Computed values

HSE12s predicts that Ga5NiLu (P4/mmm) (ε_biax = +3% in the (001) plane) has a volume per atom of 17.7 Å³/atom.
MACE-MPA-0 (machine-learned potential) predicts that Rb3NiH6 (Fm-3m) has a volume per atom of 16.7 Å³/atom.
PBEsol predicts that NiRbF6 (R-3m) has a volume per atom of 14.9 Å³/atom.
Experimentally, Pt3Cr (Pm-3m) has a volume of 14.52 Å³/atom (diffraction). PBEsol predicts that L12 Pt3Cr has a volume per atom of 14.4 Å³/atom.
MACE-MPA-0 (machine-learned potential) gives Ru2GdSi2 (I4/mmm) a volume per atom of 17.1 Å³/atom.
PBEsol predicts that RbNaZnSe2 (C2/c) has a volume per atom of 28.4 Å³/atom.
PET-MAD-S 1.6+D3(BJ) (machine-learned potential) predicts that Kr (krypton) (Im-3m) (external pressure of 3 GPa) has a volume per atom of 33.7 Å³/atom.
PET-MAD-S 1.6 (machine-learned potential) gives Cs4Ca2Cl4IBr3 (Amm2) (+0.5% uniaxial strain along [010]) a volume per atom of 38.8 Å³/atom.
r2SCAN predicts that CaCd3O4 (Cmmm) (ε_biax = +0.5% in the (001) plane) has a volume per atom of 13.4 Å³/atom.
PET-OMat-S (machine-learned potential) predicts that Fe2HfYCGe2 (Cm) (external pressure of 5 GPa) has a volume per atom of 14.6 Å³/atom.
PBEsol predicts that AlPt2Pd4La2 (C2/m) (+1.2% uniaxial strain parallel to [001]) has a volume per atom of 18.6 Å³/atom.
PBEsol gives BiScZn (P4/nmm) a volume per atom of 22.7 Å³/atom.
r2SCAN gives Ti3SnC2Se2 (P3m1) (external pressure of 2 GPa) a volume per atom of 15.2 Å³/atom.
GFN1-xTB (tight binding) gives Al5In2P3As4 (R3m) (external pressure of 1 GPa) a volume per atom of 22.5 Å³/atom.
r2SCAN+rVV10 gives MgZr2Mo (P4/mmm) a volume per atom of 20.4 Å³/atom.
MACE-MPA-0 (machine-learned potential) gives MgZnSc4Se8 (F-43m) (-0.5% biaxial strain in the (001) plane) a volume per atom of 24.8 Å³/atom.
MACE-MPA-0 (machine-learned potential) gives NiAg2Cu2Ir2 (P1) (Cm order with 82% unlike pairs) a volume per atom of 14.2 Å³/atom.
MACE-MPA-0 (machine-learned potential) predicts that Tl2O6BrCl (R3m) has a volume per atom of 20.0 Å³/atom.
r2SCAN gives ZnTi2N MAX phase a volume per atom of 13.1 Å³/atom.
r2SCAN gives CuZnGa2In2O8 (Pm) (+1% uniaxial strain parallel to [010]) a volume per atom of 11.7 Å³/atom.
SevenNet-l3i5 (machine-learned potential) predicts that CoLuGe3 (I4mm) has a volume per atom of 17.7 Å³/atom.
LAK gives MnBeS2 (I-42d) a volume per atom of 18.1 Å³/atom.
Experiment gives Al (Fm-3m) a volume of 16.60 Å³/atom (diffraction). EAM (force field) predicts that Al (Fm-3m) has a volume per atom of 16.6 Å³/atom.
PBEsol gives Au6CsFrSe4 (C2/m) (ε_biax = +0.8% in the (010) plane) a volume per atom of 30.3 Å³/atom.
Measurements on Ag3AsO4 (P-43n) find a volume of 14.31 Å³/atom (diffraction). SevenNet-0 (machine-learned potential) predicts that Ag3AsO4 (silver arsenate) (P-43n) has a volume per atom of 15.2 Å³/atom.
r2SCAN predicts that Ag4Sr2Si3 (I-4m2) has a volume per atom of 22.2 Å³/atom.
r2SCAN predicts that Al3CuRh4 (R-3m) (+1% uniaxial strain parallel to [1-100]) has a volume per atom of 13.1 Å³/atom.
PBEsol predicts that GaInPAs (Cm) (+2% uniaxial strain parallel to [001]) has a volume per atom of 24.3 Å³/atom.
Experiment gives C13H11Br2N2Sb (Cm) at ambient pressure a volume of 12.23 Å³/atom (120 K, diffraction). HSE06 gives C13H11Br2N2Sb (Cm) (external pressure of 8 GPa) (remark: doubtful: the cell isn't fully relaxed) a volume per atom of 9.4 Å³/atom.
PBEsol gives SrMgZnSb2 (Cmc21) a volume per atom of 26.5 Å³/atom.
PBEsol predicts that Cd3Be2Se4Te (Imm2) has a volume per atom of 23.8 Å³/atom.
PBEsol predicts that BaLi2Ga (R-3m) has a volume per atom of 26.4 Å³/atom.